Calculations on IrRh3Al12 in #44 (+3.6% shear strain between [100] and [001]) with BEEF-vdW yield a N(E) within ~0.4 eV of E_F of 0.224 states/eV per atom, a strain-induced change in total energy of 1.885 meV atom⁻¹ and a tangential stress of 1.196 GPa.
With SevenNet-0 (machine-learned potential), we obtain for Be2ZnSe2Te in #119 a Voigt–Reuss–Hill shear modulus of 27.10 GPa, a VRH Young's modulus of 71.81 GPa, an elastic tensor component C11 of 110.2 GPa, an elastic tensor component C12 of 40.78 GPa, an elastic tensor component C13 of 55.24 GPa and an elastic tensor component C33 of 92.35 GPa.
Calculations on D022 niobium trialuminide with LAK yield an E_f of -0.51 eV/atom.
Calculations on Sc2MnCuC in P4/mmm with DFT-PBEsol (remark: not the ground state) yield a N(E) within ~0.2 eV of E_F of 0.957 states/eV per atom, a spin polarization around the Fermi energy of -48.72 %, a largest atomic spin magnetic moment of 1.468 Bohr magnetons, a MAE density (easy axis if positive) of -0.622 MJ/m³, an orbital contribution to the magnetic moment of the most magnetic element of 0.025 Bohr magnetons and a Voigt–Reuss–Hill shear modulus of 69.17 GPa.
Calculations on TiCoCu in #107 (+0.8% biaxial strain in the (001) plane) with MACE-MPA-0 (machine-learned potential) yield a V/N of 13.1 Å^3/atom.
Calculations on bismuth orthotantalate (BiTaO4) in #13 with r2SCAN+rVV10 (remark: doubtful: it includes the strain energy of another functional's geometry) yield an E_f of -2.48 eV/atom.
With DFT-r2SCAN, we obtain for ZrNi3Ge2Si2 in #6 a V/N of 14.3 Å^3/atom.
With SCAN+rVV10, we obtain for ZrGeO4 in I41/amd a calculated electronic band gap of 4.92 eV.
With DFT-r2SCAN, we obtain for Hf3PdCoAuAl3 in #174 an E_f of -0.64 eV/atom.
With DFT-r2SCAN, we obtain for wurtz-stannite MgCu2SiSe4 (+3% biaxial strain in the (010) plane) (remark: doubtful) a directionally averaged hole effective mass (harmonic mean) of 0.809 m_0.
Calculations on trimanganese dinitride (Mn3N2) in #139 (+1.5% uniaxial strain along [001]) with DFT-r2SCAN (remark: not the ground state) yield a calculated electronic band gap of 0.00 eV.
With rVV10, we obtain for tin tetrafluoride (SnF4) in #15 (at 3 GPa) (remark: doubtful) a directionally averaged hole effective mass (harmonic mean) of 2.573 m_0.
With DFT-HSE06, we obtain for Ga4Al2N3AsP2 in #146 (+0.8% biaxial strain in the (0001) plane) a calculated electronic band gap of 0.00 eV.
Calculations on ZrRu2N in #129 (on the lattice of ZrNb2N) with PBEsol+SOC yield a N(E) within ~0.2 eV of E_F of 1.031 states/eV per atom, a largest atomic spin magnetic moment of 0.433 Bohr magnetons and a largest single-atom μ_orb (magnitude) of 0.034 Bohr magnetons.
With DFT-r2SCAN, we obtain for tin(II) sulfide (SnS) in #221 a V/N of 22.1 Å^3/atom. When SnS (Pnma) is measured, the volume is 24.19 Å³/atom (diffraction).
With r2SCAN+D3(BJ), we obtain for Cu2V2Se3S3 in #6 a N(E) within ~0.2 eV of E_F of 0.544 states/eV per atom.